Computed values

With HSE06, we obtain for SbCO₂I₃ (R32) a calculated bandgap of 0.00 eV.
With r2SCAN+rVV10, we obtain for Na₂TlTaSe₄ (I4̄2m) a calculated bandgap of 2.01 eV.
With DD-r2SCANH with spin-orbit coupling, we obtain for K₂BaSnS₄ (Cm) a calculated bandgap of 4.27 eV. In experiments on K2BaSnS4 (trigonal, R3c), the band gap is 3.09 eV.
Calculations on Hg₃Te₂S (Imm2) with HSE06 yield a calculated bandgap of 0.00 eV.
With HSE06, we obtain for HgGeTeO₆ (P312) a calculated bandgap of 2.35 eV.
With HSE06, we obtain for alpha-Rh₂O₃ a calculated bandgap of 2.53 eV. In experiments on Rh2O3 (R-3c), the band gap is 1.4 eV (I).
Calculations on BaPb2S3 (C2/m) with QSGW yield a calculated bandgap of 2.63 eV.
With HSE06, we obtain for La₂YbS₄ (I4̄2d) a calculated bandgap of 1.73 eV.
Calculations on Ga₂S₃ (Cmc2₁) with HSE06 yield a calculated bandgap of 3.37 eV. Measurements on Ga2S3 (Cc) find a band gap of 3.2 eV.
Calculations on ScAgGe (P6̄2m) with r2SCAN yield a calculated bandgap of 0.00 eV.
Calculations on Sr(OCN)₂ (Fdd2) with HSE06 yield a calculated bandgap of 6.64 eV.
With HSE06, we obtain for MoAs₂Te₂ (P3m1) a calculated bandgap of 1.49 eV.
Calculations on BeGeN₂ (Pmc2₁) with HSE06 yield a calculated bandgap of 4.81 eV. Measurements on it find a band gap of 4.9 eV (powder, diffuse reflectance).
With TASK, we obtain for low-cristobalite GaPO₄ a calculated bandgap of 7.02 eV. Measurements on GaPO4 (P3121) find a band gap of 7.1 eV.
With HSE06, we obtain for NbSe₂Br₂ (C2/m) a calculated bandgap of 1.52 eV.
Calculations on tetragonal CsAuBr3 perovskite (I4/mmm) with TASK yield a calculated bandgap of 0.50 eV. When CsAuBr3 (I4/mmm) is measured, the band gap is 1.6 eV (optical measurement).
With PBE, we obtain for Mg₂Zn₃Se₅ (R3m) a calculated bandgap of 1.44 eV.
Calculations on MgTeO4 (Cmmm) with DD-r2SCANH with spin-orbit coupling yield a calculated bandgap of 4.18 eV.
Calculations on Mg₂ScNbO₆ (R3) with HSE06 yield a calculated bandgap of 5.40 eV.
Calculations on stannite-type Cu₂HgSiTe₄ with r2SCAN+rVV10 yield a calculated bandgap of 0.30 eV.
With DD-r2SCANH, we obtain for K4Al3Si3O12Cl (P-43n) a calculated bandgap of 8.97 eV.
With HSE06, we obtain for HgSbF3 (R3m) a calculated bandgap of 3.40 eV.
Calculations on half-Heusler LiMgBi (F-43m) with evGW0 yield a calculated bandgap of 1.24 eV. In the lab, it shows a band gap of 0.4 eV (antifluorite type).
With DD-r2SCANH, we obtain for Li₂HF (P3m1) a calculated bandgap of 8.24 eV.